First-principles data

* w-boron nitride: LAK volume per atom 6.0 Å^3/atom [experiment: BN (F-43m): volume 5.91 Å³/atom (diffraction)]
* CuGdLaO4 (I4mm, tetragonal): MACE-MPA-0 (machine-learned potential) (remark: without LO-TO splitting) highest optical phonon frequency at Γ 483 cm⁻¹
* TbNi2Sb2 (P4/nmm): DFT-PBE ΔEf -0.57 eV/atom
* AlGaP2 (R3m, rhombohedral): PET-OMat-S (machine-learned potential) G_Hill 48.74 GPa, isotropic Young's modulus in the Voigt–Reuss–Hill (VRH) scheme 121.1 GPa, C11 151.7 GPa, C12 46.55 GPa, C13 36.87 GPa, C33 161.5 GPa